DFT results

| crystal | symmetry | case | experiment | functional | remark | result |
|---|---|---|---|---|---|---|
| Ag2CdSiS4 | Pmn2_1 | Bi on the Cd site (BiCd), substituted fraction x = 1/4 | undoped Ag2CdSiS4 (Pmn21): band gap 2.56 eV (powder, diffuse reflectance) | DFT-PBEsol | doubtful | computed largest spacing between adjacent energy levels near the Fermi level 0.771 eV |
| HfSSe | - | neutral S vacancy in a sheet, 36-atom cell | - | DFT-HSE06 | doubtful: the k-mesh, or the interpolation on it, may be too coarse | computed largest spacing between adjacent energy levels near the Fermi level 1.510 eV |
| Sr2TiPbO6 | P2_1/c | neutral Pb-site vacancy (VPb), 40-atom supercell | - | DD-RSH-CAM | - | computed largest spacing between adjacent energy levels near the Fermi level 3.565 eV; computed energy gap between occupied and unoccupied states 3.565 eV; net spin magnetization integrated over the cell 4 μ_B; maximum atom-resolved spin moment 0.859 μ_B |
| LiSr2Fe2N3 | C2/c | - | - | B3LYP | - | computed largest spacing between adjacent energy levels near the Fermi level 2.034 eV; computed energy gap between occupied and unoccupied states 2.034 eV; maximum atom-resolved spin moment 2.864 μ_B |
| KAt | Fm-3m | - | - | DFT-HSE06 | - | computed largest spacing between adjacent energy levels near the Fermi level 3.920 eV; computed energy gap between occupied and unoccupied states 3.920 eV |
| BaYCuS3 | Cmcm | Ag on the Cu site (AgCu), substituted fraction x = 1/6 | - | HSE12s | - | computed largest spacing between adjacent energy levels near the Fermi level 2.283 eV; computed energy gap between occupied and unoccupied states 2.283 eV |
| InGeTe3 | - | P on the Te site (PTe) in a sheet, 4.17% P substitution | - | DFT-HSE06 | - | computed largest spacing between adjacent energy levels near the Fermi level 1.508 eV; computed energy gap between occupied and unoccupied states 0.000 eV |
| Zn2Cr3GaSe8 | R-3m | neutral Ga-on-Cr antisite, 28-atom cell | - | r²SCAN+rVV10 | not the ground state | computed largest spacing between adjacent energy levels near the Fermi level 0.635 eV; computed energy gap between occupied and unoccupied states 0.635 eV |
| huanzalaite (MgWO4) | - | Rh on the W site (RhW), substituted fraction x = 1/8 | undoped MgWO4 (P2/c): band gap 4.95 eV (77 K, excitation threshold of thermally stimulated luminescence) | HSEsol | - | computed largest spacing between adjacent energy levels near the Fermi level 2.101 eV; computed energy gap between occupied and unoccupied states 2.101 eV; net spin magnetization integrated over the cell 3 μ_B; maximum atom-resolved spin moment 1.162 μ_B |
| Pb3Zr2TiO9 | Amm2 | neutral Pb-site vacancy (VPb) (site 2 of 2), 30-atom supercell | - | DFT-HSE06 | - | computed largest spacing between adjacent energy levels near the Fermi level 3.952 eV; computed energy gap between occupied and unoccupied states 0.000 eV |
| ordered In0.5Ga0.5Sb | Pmn2_1 | Al on the In site (AlIn) (site 2 of 2), substituted fraction x = 1/8 | undoped In0.5Ga0.5Sb (alloy, F-43m): band gap 0.43 eV | DFT-HSE06 | - | computed largest spacing between adjacent energy levels near the Fermi level 0.502 eV; computed energy gap between occupied and unoccupied states 0.502 eV |
| ilmenite-type NiTiO3 | - | Te on the Ti site (TeTi), substituted fraction x = 1/8 | - | DD-PBE0 | not the ground state | computed largest spacing between adjacent energy levels near the Fermi level 1.885 eV; computed energy gap between occupied and unoccupied states 1.885 eV; net spin magnetization integrated over the cell 16 μ_B; maximum atom-resolved spin moment 1.660 μ_B |